Calculated properties

| Formula | Space group | Case | observed | Method | Result |
|---|---|---|---|---|---|
| VO2 | Pa-3 | - | - | DFT-PBE | net moment 0.33 μB per atom |
| Pt2SBr2 | I-4m2 | - | - | HSE06+D3 | computed least direct gap 2.65 eV; density 8.72 g/cm³ |
| Cr3GeO6 | R-3 | - | - | r2SCAN+U | computed least direct gap 2.97 eV |
| monoclinic cesium lithium sulfate | - | - | CsLiSO4 (Pnma): volume = 16.19 Å³/atom (diffraction) | r2SCAN0 | volume 16.0 Å³ per atom |
| W3Se2Br12 | C2/m | - | - | DFT-HSE06 | computed band gap 1.11 eV |
| tetragonal sodium alanate | - | - | density = 1.28 g/cm³ (tetragonal) | DFT-r2SCAN | density 1.32 g/cm³; energy above competing phases -14 meV/atom; cohesive energy 2.54 eV/atom |
| VO (vanadium monoxide) | Cmc2_1 | transition: Néel | - | r2SCAN+U linear response | Curie-Weiss temperature by linear response -1717 K |
| Na2Mg(CO3)2 | R-3 | - | density = 2.74 g/cm³ (eitelite) | DFT-HSE06 | computed least direct gap 6.70 eV; density 2.73 g/cm³; energy above competing phases -10 meV/atom |
| Li3TeI | P2_1/m | - | - | G0W0 from r2SCAN (with r2SCAN's spin-orbit coupling added) | computed least direct gap by G0W0 with spin-orbit coupling 4.52 eV; computed excess of the least direct gap over the band gap by G0W0 with spin-orbit coupling 0.01 eV |
| distorted infinite-layer CaFeO2 | - | - | CaFeO2 (P4/mmm): volume = 12.69 Å³/atom (diffraction) | r2SCAN+U+rVV10 | volume 12.6 Å³ per atom |
| Hf2W2C3N | P63/mmc | - | - | DFT-PBE | energy of formation -0.67 eV per atom |
| Ba2Ca3Gd2Te8 | P2 | transition: Curie | - | r2SCAN+rVV10 fit to orders, Monte Carlo | Curie temperature by the fit to orders 8 K |
| Ba3Ti2O6(O2) | Cm | - | - | DFT-r2SCAN | net moment 0.00 μB per atom |
| Ni(OH)2 | P-3m1 | - | band gap = 3.5 eV (powder, UV-Vis diffuse reflectance edge) | DFT-HSE06 | computed band gap 4.88 eV |
| Ni3Sn4 | C2/m | - | - | DFT-r2SCAN | bulk modulus 113 GPa |
| PtTh2NCl | P-3m1 | - | - | r2SCAN+rVV10 | net moment 0.00 μB per atom |
| K2AlF5 (potassium pentafluoroaluminate) | P4/mmm | - | - | r2SCAN+rVV10 | bulk modulus 33 GPa |
| Ca2LaPt | Pnma | - | - | DFT-PBE | energy of formation -0.59 eV per atom |
| GdAu2 | I4/mmm | - | - | DFT-r2SCAN | shear modulus 33.4 GPa; Young's modulus 90 GPa |
| LiAl(CN2)2 | Pnnm | - | - | DFT-PBEsol | density 2.41 g/cm³ |
| BeHCl | P2_1/c | - | - | r2SCAN+rVV10 | density 1.76 g/cm³; energy above competing phases 7 meV/atom; cohesive energy 3.41 eV/atom |
| RhTaO4 | I4_1md | - | - | DFT-r2SCAN | energy of formation -2.18 eV per atom |
| YMnRh2 | Fm-3m | - | - | DFT-r2SCAN | density 8.58 g/cm³; cohesive energy 5.18 eV/atom; states at Fermi level 0.454 per eV per atom |
| Tl2MnGeTe4 | I-42m | - | - | DFT-r2SCAN | computed band gap 0.74 eV |
| Cr3Si-type Nb3Sb | - | - | density = 9.126 g/cm³ (β-W) | DFT-PBE | density 8.96 g/cm³; energy above competing phases -117 meV/atom; cohesive energy 6.20 eV/atom; states at Fermi level 0.38 per eV per atom |
| ScNiAs | P63mc | no spin | - | DFT-r2SCAN | density 6.41 g/cm³; cohesive energy 4.91 eV/atom; states at Fermi level 0.084 per eV per atom |
| Cs2TlSb3 | R3m | - | - | DFT-PBEsol | energy of formation -0.33 eV per atom |
| half-Heusler MgNiBi | F-43m | - | - | DFT-PBE | net moment 0.00 μB per atom |
| CaMn2B6 | Immm | - | - | DFT-PBE | largest atomic moment 1.24 μB; magnetisation 0.00 T; size of the spin polarisation at Fermi level 0.0 %; lead of parallel spins over the best other order -33.6 meV per magnetic atom |
| O4N3H9S2 | P1 | - | - | PBE+D3 | computed least direct gap 4.75 eV |
| RuRh3Ga4 | Im-3m | - | - | PBEsol, harmonic | lowest optical phonon at Γ (negative if imaginary) by PBEsol 107 cm⁻¹; highest phonon at Γ without the LO shift by PBEsol 262 cm⁻¹; lowest phonon among the waves that double the cell (negative if imaginary) by PBEsol 89 cm⁻¹; most imaginary phonon (negative, or 0 if there is none) by PBEsol 0 cm⁻¹; top of the phonon spectrum by PBEsol 262 cm⁻¹; mean phonon frequency by PBEsol 170 cm⁻¹ |
| hexagonal La2O2S | P-3m1 | - | density = 5.77 g/cm³ | r2SCAN+rVV10 | density 5.78 g/cm³; energy above competing phases -118 meV/atom; cohesive energy 6.93 eV/atom |